DFT results

DFT (r2SCAN) run on RuB(100) surface in Immm, No. 71, film 7.2 angstroms in thickness finished: specific surface energy = 2.73 J m-2
DFT (r2SCAN) run on C49 TiSi2 in Cmcm finished: lattice constant a = 3.529 angstrom, unit cell dimension b = 13.54 angstrom, unit-cell edge length c = 3.563 angstrom [lab value: TiSi2 (Cmcm): a = 3.55, b = 13.49, c = 3.55 Å (film, X-ray diffraction, on the paper's own axes)]
DFT (PBEsol) run on V3Se4(110) surface in C2/m, No. 12, film 9.6 angstroms in thickness (remark: not the ground state) finished: density of states within about 0.2 eV of the Fermi energy = 0.595 states/eV per atom, spin polarization ratio near the Fermi energy = 31.83 %, highest spin magnetic moment among all atomic sites = 1.702 μ_B
DFT (r2SCAN) run on La5B2N4O2 in P-1, Cl substituting for O, 1 in 4 (remark: doubtful) finished: substitutional energy = 3.03 eV
rigid-ion Morse (force field) run on MgSnO3 in Cmcm, No. 63 finished: volume per atom = 11.0 Å^3/atom
v2-sregTM run on YCo2Ga2 in I4/mmm, No. 139, Lu(Y), sublattice concentration 1/5 finished: density of states within about 0.4 eV of the Fermi energy = 0.651 states/eV per atom
hybrid DFT (HSE06) run on VRuCoSi3 in R3m, No. 160, neutral H(i), 24-atom cell, μi = μi(pure element) (remark: doubtful: it includes the strain energy of another functional's geometry) finished: energy of formation = 0.21 eV
r²SCAN+D3(BJ)-ATM run on ZrPdZn11 in P-1, No. 2, neutral V(Zn) (next to 10 Zn), 26-atom cell, μi = μi(pure element) finished: energy of formation = 0.84 eV
PBEsol+D3(BJ) run on Al2PAs(11-20) surface in P-6m2, No. 187, film 10.9 angstroms in thickness (remark: doubtful: it includes the strain energy of another functional's geometry) finished: specific surface energy = 1.49 J m-2
hybrid DFT (HSE06) run on Zn2SiO4-V in Imma, No. 74, B(Si), sublattice concentration 1/4 finished: calculated largest spacing between adjacent energy levels near the Fermi level = 3.879 eV, calculated energy gap between occupied and unoccupied states = 0.000 eV [lab value: undoped Zn2SiO4 (willemite, R-3): band gap = 5.4 eV]
hybrid DFT (HSE06) run on CrAl12, film with its surfaces parallel to the (001) planes, roughly 8 Å in thickness, outermost Al sites occupied by Ga (remark: doubtful) finished: work function Φ = 4.24 eV
DFT (r2SCAN) run on LaScZn2 in P4/mmm, No. 123 finished: lattice constant a = 3.494 angstrom, unit-cell edge length c = 7.247 angstrom, ρ = 5.904 g/cc, average nearest-neighbor distance ⟨dNN⟩ = 2.971 angstrom, closest atom–atom distance = 2.864 angstrom
DFT (PBEsol) run on NbRh2Al, film with its surfaces parallel to the (110) planes, roughly 8 Å in thickness, outermost Al sites occupied by Ga finished: density of states within about 0.2 eV of the Fermi energy = 0.870 states/eV per atom
hybrid DFT (HSE06) run on Mn2RuC6N6 in P-31m, No. 162, neutral H(i), 30-atom cell, μi = μi(pure element) finished: energy of formation = 1.47 eV
rVV10 run on Mo2S2SeTe in Pm, No. 6, 2D sheet, 4 layers thick finished: calculated band-gap energy = 0.00 eV
DFT-LDA run on Pb2STe(11-20) surface in R3m, No. 160, film 8.5 angstroms in thickness finished: calculated min. direct gap = 1.191 eV
DFT (r2SCAN) run on MnBiS2Br in C2/m, No. 12 (remark: not the ground state) finished: lattice constant a = 12.73 angstrom, unit cell dimension b = 3.937 angstrom, unit-cell edge length c = 9.528 angstrom [lab value: a = 12.767, b = 3.947, c = 9.574 Å (on the paper's own axes)]
DFT (PBEsol) run on Mo4Rh8CoNi3 in Cm finished: volume per atom = 13.1 Å^3/atom
DFT (r2SCAN) run on V5Sb4(110) surface in I4/m, No. 87, film 13.8 angstroms in thickness finished: average nearest-neighbor distance ⟨dNN⟩ = 2.626 angstrom, film thickness (nucleus to nucleus) = 11.80 angstrom, closest atom–atom distance = 2.500 angstrom
PET-OMat-S (machine-learned potential) run on Mg3CdPdPtCu6 in R3m finished: bulk elastic modulus = 105 GPa
vdW-DF-C09 run on ZnVO3(001) surface in P-1, No. 2, film 5.0 angstroms in thickness finished: ionization potential (IP) = 4.29 eV
PET-MAD-S 1.6 (machine-learned potential) run on BeZn3S4 in P-43m finished: bulk elastic modulus = 79 GPa
DFT (PBEsol) run on Ti2NiAl3, (10-10) film, about 9 Å thick (on the ordered crystal's own axes), with Pt for the outermost Al (remark: doubtful) finished: total magnetic moment per atom = 0.07 μB/atom
DFT (r2SCAN) run on NiCuS4 in C2/c, sheet, 1 layer (remark: doubtful: the average over energy may be far from the value at the Fermi level itself, and can even change the other way) finished: density of states within about 0.2 eV of the Fermi energy = 0.510 states/eV per atom
DFT (PBEsol) run on cubic VN finished: Poisson's ratio from the Hill-averaged bulk and shear moduli = 0.279, longitudinal wave velocity of the polycrystalline aggregate = 9.578 km/s, vt (polycrystal) = 5.304 km/s, ΘD (elastic) = 863.2 K [lab value: Debye temperature = 420 K (B1, calorimetric, computed per mole of metal atoms, not per mole of all atoms, low-temperature specific heat); VN (Fm-3m): Poisson's ratio = 0.256 (film, VRH average of measured elastic constants)]
DFT (r2SCAN) run on Zn4SSe3 in P-43m, No. 215, Cl(S), sublattice concentration 1/4 finished: calculated largest spacing between adjacent energy levels near the Fermi level = 1.900 eV, calculated energy gap between occupied and unoccupied states = 0.000 eV
TPSS run on IrPTe(001) surface in P21/c, No. 14, film 6.0 angstroms in thickness finished: work function Φ = 4.67 eV
DFT (r2SCAN) run on CsRbAg2ZrTe4 in P2, No. 3, neutral V(Ag) (site 2 of 2), 36-atom simulation cell finished: average outward displacement of the defect's nearest neighbors = 0.000 angstrom, maximum host-atom displacement = 0.074 angstrom
hybrid DFT (HSE06) run on CsBeCl3 in C2/m, No. 12, I(Cl) (3-fold site), sublattice concentration 1/18 finished: lattice constant a = 11.78 angstrom, unit cell dimension b = 9.061 angstrom, unit-cell edge length c = 5.820 angstrom, avg. dopant–NN distance (2 neighbors) = 2.494 angstrom, atomic volume change ΔΩ/Ω0 = 2.785 %
MACE-MPA-0 (machine-learned potential) run on Sc5Bi4Se in I4/mmm, No. 139 finished: lowest ω_opt(Γ) (< 0 if imaginary) = 35.43 cm^-1
DFT (PBEsol) run on Ti5Co7 in P-3m1, No. 164 finished: volume per atom = 12.3 Å^3/atom
hybrid DFT (HSE06) run on LaCrSe3(010) surface in Pnma, No. 62, film 7.9 angstroms in thickness finished: highest spin magnetic moment among all atomic sites = 3.097 μ_B